Computed values

We ran PBEsol, at 300 K with vibrations, on the crystal relaxed again in that on KAl3(SO4)2(OH)6 [R-3m] and found that its volume per atom is 10 Å³ per atom. As measured, it has a volume of 9.42 Å³/atom (diffraction).

We ran vdW-DF2 on rock-salt rubidium chloride and found that its bulk modulus B is 17 GPa. When RbCl (Fm-3m) is measured, the bulk modulus is 16 GPa (polycrystal, 298 K).

When Heusler Rh₂MnGe is calculated with DFT-r2SCAN, the a is 6.046 angstrom. In the lab, it shows a = 6.04 Å (L2_1 Heusler, X-ray powder diffraction).

When beta-magnesium silicide is calculated with AM05, the elastic tensor component C33 is 118 GPa, the elastic tensor component C44 is 46.3 GPa and the elastic tensor component C66 is 46.3 GPa. Measurements on it find a C44 of 46 GPa.

We ran r2SCANh on ZrSnS₃ [No. 62] and found that its E_form is -1.3 eV/atom.

When wurtzite CdSe [P63mc] is calculated with PBE+D3, the G_iso is 13.4 GPa, the E_iso is 36.9 GPa, the ν_iso is 0.377, the elastic tensor component C11 is 68.5 GPa, the elastic tensor component C12 is 43.4 GPa and the elastic tensor component C13 is 36.5 GPa. Experimentally, it has a shear modulus of 15.3 GPa, a Young's modulus of 41 GPa (polycrystal, 298 K), a Poisson's ratio of 0.37, a C11 of 70.46 GPa (hexagonal, single crystal, 298 K), a C12 of 46.1 GPa and a C13 of 39.3 GPa (hexagonal, point group 6mm, single crystal).

When sodium trititanate (Na₂Ti₃O₇) [No. 11] is calculated with DFT-PBEsol, the volume per atom is 12 Å³ per atom. In the lab, Na2Ti3O7 (P21/m) shows a volume of 12.16 Å³/atom (diffraction).

When CsLu₇Se₁₁ [No. 64] is calculated with HSEsol, the E_form is -2.1 eV/atom.

We ran HSEsol on Li₂ZnGe [No. 216] and found that its theoretical energy band gap is 0.4 eV.

When AlB2-type ZrB2 [P6/mmm] is calculated with PBE+D3, the E_form is -1.1 eV/atom. Experiment gives ZrB2 (P6/mmm) a formation enthalpy of -322.59 kJ/mol (298 K).

When yttrium platinum antimonide (YPtSb) [No. 216] is calculated with vdW-DF-cx, the volume per atom is 23 Å³ per atom. As measured, YPtSb (F-43m) has a volume of 23.05 Å³/atom (diffraction).

We ran PBE0 on double perovskite cesium sodium iron chloride [No. 225] (geometry from r2SCAN+U with rVV10 dispersion) and found that its theoretical energy band gap is 3.9 eV. In the lab, Cs2NaFeCl6 (Fm-3m) shows a band gap of 2.07 eV.

We ran optB88-vdW on FeSi-type OsSi [P213] and found that its a is 4.815 angstrom. In experiments on it, a = 4.729 Å.

We ran r2SCAN+D4 on bromellite (beryllium oxide) and found that its frequency of the highest optical mode at Γ with LO–TO splitting is 1119 cm⁻¹. Experiment gives it a zone-centre LO phonon of 1095 cm⁻¹ (wurtzite (bromellite), A1).

We ran rVV10 on C15 GdRh₂ and found that its a is 7.630 angstrom. In experiments on it, a = 7.514 Å (MgCu2 type, Gd-rich sample).

When Ni3Sn-type lanthanum trialuminide [No. 194] is calculated with PBE0, the a is 6.612 angstrom and the unit-cell edge length c is 4.695 angstrom. Experimentally, it has a = 6.667, c = 4.616 Å (hexagonal, precipitate in Ti alloy).